Computed values

Mg15V2O18 (C2/m); r²SCAN+U; volume 10 Å³/atom
Cu12Al13SiO27F (Pm); r²SCAN+U+rVV10; bulk modulus 136 GPa
Pb2Rh2O7 (Fd-3m); SCAN; density 9.26 g/cm³
cadmium gallium oxide spinel; r2SCAN meta-GGA; electronic permittivity by r2SCAN 4.11
Y2Ni7Pt48Zn7 (Fm-3m, #225); r2SCAN meta-GGA; formation energy -0.3 eV/atom
dilanthanum triselenide (Pnma, #62); r²SCAN+rVV10; formation energy -2.4 eV/atom [observed: La2Se3 (I-43d): formation enthalpy = -223 kcal/mol (298 K)]
Tl2TiO3 (Pnma, #62); r2SCAN meta-GGA; electronic permittivity by r2SCAN 5.12
La2MgPdO6 (P2_1/c, #14); r2SCAN meta-GGA; volume 12 Å³/atom
(331)-oriented Y2CoRu surface (Fm-3m, #225); r2SCAN meta-GGA; work function 3.3 eV
FeSiN2 (Cc, #9); HSE06 hybrid DFT; calculated least direct gap 2.27 eV
Zr4Os7Ge6 (Im-3m, #229); r2SCAN meta-GGA; calculated band gap 0.0 eV
Li4MgGe2Se7 (Cc, #9); r2SCAN meta-GGA; magnetic moment 0.0 μB/atom
CeTh6HfO16 (F-43m), (111) surface; r2SCAN meta-GGA (remark: with the H2O split); adsorption energy of H2O -1.12 eV
Ba3SrTh4O12 (R3c, #161), neutral O vacancy defect, O-rich conditions; r2SCAN meta-GGA; formation energy 6.7 eV
BaMg2Bi2 (I4/mmm); r²SCAN+rVV10; volume 32 Å³/atom [observed: BaMg2Bi2 (P-3m1): volume = 33.63 Å³/atom (diffraction)]
Hf4MoGe3 (I4/mcm); r2SCAN meta-GGA; bulk modulus 159 GPa